| crystal | symmetry | case | method | volume [Å³/atom] | lab value |
|---|---|---|---|---|---|
| zinc-blende HgSe | F-43m | +1.2% biaxial strain in the (001) plane | LDA | 28.3 | unstrained HgSe (F-43m): volume = 27.98 Å³/atom (diffraction) |
| nitratine (NaNO3) | - | under uniaxial strain of -0.5% in the [11-20] direction | PBEsol | 12.4 | unstrained NaNO3 (R-3c): volume = 12.48 Å³/atom (293 K, diffraction) |
| CdCl2-type NiCl2 | R-3m | under biaxial strain of +2% in the (0001) plane | rev-vdW-DF2 | 19.9 | unstrained NiCl2 (R-3m): volume = 20.31 Å³/atom (diffraction) |
| hexagonal As | P6_3/mmc | - | PBE+D3(BJ) | 19.8 | As (R-3m): volume = 21.33 Å³/atom (78 K, diffraction) |
| SiO2 | P6222 | +0.5% biaxial strain in the (0001) plane | PBEsol | 13.9 | unstrained SiO2 (P6222): volume = 13.23 Å³/atom (diffraction) |
| hexagonal ZrHfN2 | P-6m2 | under biaxial strain of -3% in the (11-20) plane | PET-MAD-S 1.6 (machine-learned potential) | 11.2 | - |
| monoclinic ZrTaSe4 | P2/m | - | PBE+D3(BJ) | 22.4 | - |
| rhombohedral Zn2SeTe | R3m | under biaxial strain of +1.5% in the (0001) plane | PBEsol | 25.7 | - |
| tetragonal SnZrPb2O6 | P4/mmm | P = 15 GPa | PBE | 13.2 | - |
| defect chalcopyrite In2ZnSe4 | - | - | PBE | 28.4 | volume = 26.60 Å³/atom (diffraction) |
| tetragonal Ti2GaAgO6 | P4/mmm | - | PBEsol | 11.1 | - |
| trigonal ScLaO3 | P3m1 | - | r2SCAN | 13.9 | ScLaO3 (Pnma): volume = 13.31 Å³/atom (diffraction) |
| monoclinic Al2Ga3P5 | Cm | under uniaxial strain of -3% in the [100] direction | LDA | 19.5 | - |
| trigonal SnSSe | P-3m1 | P = 2 GPa | rev-vdW-DF2 | 23.2 | - |
| hexagonal Al3ScC3 | P6_3/mmc | - | PET-OMat-S (machine-learned potential) | 11.7 | volume = 11.68 Å³/atom (diffraction) |
| monoclinic Ti4Si3Ge | P2/m | - | PBE | 15.1 | - |
| Mn4GaAlB4 | C2/m | - | SevenNet-0 (machine-learned potential) | 9.3 | - |
| cubic ScN | - | P = 20 GPa | LDA | 10.0 | ScN (Fm-3m) at ambient pressure: volume = 10.94 Å³/atom (diffraction) |
| monoclinic Al2GaLaSb4 | Cm | - | r2SCAN | 30.9 | - |
| orthorhombic InGa2P2As | Imm2 | under uniaxial strain of -1.6% in the [100] direction | PET-MAD-S 1.6 (machine-learned potential) | 22.6 | - |
| rhombohedral NiAgSbBr | R3m | P = 4.5 GPa | PET-OMAD-S (machine-learned potential) | 19.6 | - |
| cubic SiC7 | P-43m | under biaxial strain of +2% in the (001) plane | PBE | 7.1 | - |
| tetragonal ZrSiO4 | I4_1/amd | under biaxial strain of +1.5% in the (100) plane | rigid-ion Morse (force field) | 11.2 | unstrained ZrSiO4 (I41/amd): volume = 10.88 Å³/atom (diffraction) |
| Li6SiMoO8 | Pm | - | PET-OMAD-S (machine-learned potential) | 10.5 | - |